Computed values

formula & symmetry & system & observed & functional & remark & average volume per atom [Å³/atom] \\
\hline
BeCdSn2SbAs3 & Cm & - & - & DFT-HSE06 & - & 26.4 \\
HgZn3Te4 & R3m & - & - & PET-OMat-S (machine-learned potential) & - & 31.3 \\
tetragonal NbTiSr2O6 & I4/m & - & - & MACE-MPA-0 (machine-learned potential) & - & 12.9 \\
Pd4Zn2CdSn & P4/mmm & - & - & DFT-HSE06 & - & 15.9 \\
trigonal WTa7N8 & P-3m1 & - & - & MACE-MPA-0 (machine-learned potential) & - & 10.8 \\
tetragonal Hg4SSeTe2 & I-42m & -1.2% uniaxial strain parallel to [110] & - & BEEF-vdW & - & 33.8 \\
trigonal Si5C & P3m1 & - & - & MEAM (force field) & - & 16.9 \\
cubic Ba2KO6I & Fm-3m & - & - & DFT-HSE06 & - & 16.1 \\
TlIn3Br4 & Cmmm & - & - & r2SCAN+SOC & - & 36.5 \\
rhombohedral Cu4KP3 & R-3m & - & - & HSE12s & - & 17.7 \\
ScGaAl2N4 & R3m & +1.5% biaxial strain in the (0001) plane & - & PET-OMAD-S+D3(BJ) (machine-learned potential) & - & 11.6 \\
CuTlTe2 & I-42d & - & - & PET-MAD-S 1.6 (machine-learned potential) & - & 31.4 \\
orthorhombic AuPdBa2P2 & Amm2 & - & - & r2SCAN+SOC & - & 25.0 \\
monoclinic Pt2Na4S2TeSe & Cm & - & - & DFT-PBEsol & - & 22.4 \\
orthorhombic SnHf2 & Cmmm & -1% equibiaxial strain in (100) & - & DFT-r2SCAN & - & 21.3 \\
monoclinic Cd2Pb2S3Te & Cm & - & - & DFT (LDA) & doubtful: it relaxed to a cell whose proportions differ from the given one's by over 8% & 23.9 \\
orthorhombic AuPtBa2 & Amm2 & - & - & DFT-HSE06 & - & 32.0 \\
rhombohedral GaCo3Sc2 & R-3m & at 10 GPa & - & DFT (LDA) & - & 12.5 \\
hexagonal IrRu2 & P63/mmc & - & - & vdW-DF-cx & - & 13.7 \\
trigonal Sn3Se4Te2 & P-3m1 & - & - & rVV10 & doubtful: two programs disagree under rVV10 & 28.7 \\
monoclinic Zr2N2Se & C2/m & - & - & DFT-PBEsol & - & 15.0 \\
NbMo5 & Cmmm & - & - & PET-OMAD-S (machine-learned potential) & - & 15.6 \\
rhombohedral Zr2CO & R-3m & at 6 GPa & - & DFT-r2SCAN & - & 12.3 \\
orthorhombic Pd7Ni2 & Fmmm & - & - & DFT-PBEsol & - & 13.8 \\
rhombohedral SnNiF6 & R-3 & - & volume 13.18 Å³/atom (diffraction) & MACE-MPA-0 (machine-learned potential) & - & 13.8 \\
orthorhombic SrSiSn3 & Fmm2 & - & - & PET-OMAD-S (machine-learned potential) & - & 27.4 \\
monoclinic GaZnAgSr & Cm & - & - & vdW-DF2 & - & 26.6 \\
trigonal AlBaP2O8 & P-3m1 & - & - & DFT (LDA) & - & 12.9 \\
tetragonal Au3Hf2Mg & P4/mmm & at 10 GPa & - & DFT-r2SCAN & - & 17.4 \\
WMoO6 & R3m & -1% uniaxial strain along [0001] & - & ωB97X & - & 14.2 \\
orthorhombic NaO & Cmce & - & NaO (P-62m): volume 12.48 Å³/atom (diffraction) & DFT-r2SCAN & - & 12.7 \\
chalcopyrite CdGeAs2 & I-42d & -1.5% uniaxial strain along [110] & - & GAM & - & 27.4 \\